First-principles data

Compound, Symmetry, Case, Method, Remark, Result, measured
rock-salt SrSe, Fm-3m, on the r2SCAN+rVV10 structure, r2SCANh, -, computed minimum direct band gap 3.80 eV, "smallest direct gap = 4.47 eV (NaCl type, single crystal, 2 K, direct gap at X point)"
Na3Sn2ClF6, R-3c, -, BEEF-vdW, -, cell volume per atom 18.9 Å³ per atom, -
cobalt(II) fluoride, P42/mnm, -, vdW-DF-cx, -, Co spin moment 2.52 μ_B, "ordered moment = 2.57 μB (rutile, powder, for Co, neutron diffraction)"
B2 ScIr, Pm-3m, -, revPBE, -, net magnetization 0.00 μ_B/atom, -
MnWO4, P2/c, -, revPBE, in its own antiferromagnetic order, net magnetization 0.00 μ_B/atom, -
Al1 C3 Ta4, P63/mmc, -, optB86b-vdW, -, shear modulus of a randomly oriented polycrystal 155 GPa; polycrystalline elastic modulus E 383 GPa; isotropic Poisson ratio ν 0.237; elastic stiffness coefficient c11 452 GPa; elastic stiffness coefficient c12 153 GPa; elastic stiffness coefficient c13 151 GPa, "shear modulus = 132 GPa, Young's modulus = 324 GPa, Poisson's ratio = 0.23 (β)"
orthorhombic indium vanadate, -, -, PBE+U, -, E_f -2.20 eV atom⁻¹, -
Heusler Ni2HfSn, -, -, OFR2, -, cell volume per atom 14.9 Å³ per atom, volume = 15.19 Å³/atom (diffraction)
C15 LuFe2, -, -, DFT-PBE, -, Fe spin moment 1.83 μ_B, "ordered moment = 1.7 μB (for Fe, by neutron diffraction)"
rhombohedral bismuth triiodide, R-3, -, B3LYP, it relaxed far from the starting structure, cell volume per atom 80.0 Å³ per atom, volume = 42.23 Å³/atom (diffraction)
benitoite-type BaTiSi3O9, -, -, "PBEsol, Reuss's bound at 300 K, on the crystal relaxed again in that", -, bulk modulus B 111 GPa, "bulk modulus = 117.9 GPa (benitoite, low-pressure hexagonal, single crystal, single-crystal X-ray diffraction compression)"
Cr2 O8 Sr3, R-3m, -, BLYP, -, Cr spin moment 0.73 μ_B, -